{"formula": "Cd1 S2 Zn1 (11-20)", "sg": "No. 160", "case": "3.9 Å film", "xc": "HSE06", "calculated minimum vertical band gap [eV]": 3.603}
{"formula": "As1 Bi1 Ga1 In1 (11-20)", "sg": "No. 160", "case": "6.6 Å film", "xc": "r2SCAN+D4", "calculated minimum vertical band gap [eV]": 0.539}
{"formula": "Ga2AlAs3", "sg": "Imm2", "xc": "PBE0@PBE", "calculated minimum vertical band gap [eV]": 1.981}
{"formula": "3R-molybdenum disulfide", "sg": "No. 160", "case": "free-standing 2D crystal, 3 layers", "xc": "PBE+D3(BJ)", "calculated minimum vertical band gap [eV]": 1.624}
{"formula": "wurtzite cadmium sulfide (11-20)", "sg": "No. 186", "case": "6.2 Å film", "xc": "PBEsol+D3(BJ)", "calculated minimum vertical band gap [eV]": 2.271, "measured": "bulk CdS (P63mc): band gap 2.42 eV (bulk)"}
{"formula": "CdZnSSe", "sg": "R3m", "case": "(11-20) surface, 4.1 Å film", "xc": "PBE+D3(BJ)", "calculated minimum vertical band gap [eV]": 2.232, "measured": "Cd0.5Zn0.5S0.5Se0.5 (wurtzite, P63mc): band gap 2.43 eV (film, 300 K, optical transmission)"}
{"formula": "gallium phosphide (GaP)", "xc": "PBE0@PBE", "calculated minimum vertical band gap [eV]": 3.497, "measured": "smallest direct gap 2.74 eV (gap at the Γ point)"}
{"formula": "hafnium germanate (HfGeO4)", "sg": "No. 65", "xc": "PBE0@PBE", "calculated minimum vertical band gap [eV]": 4.304}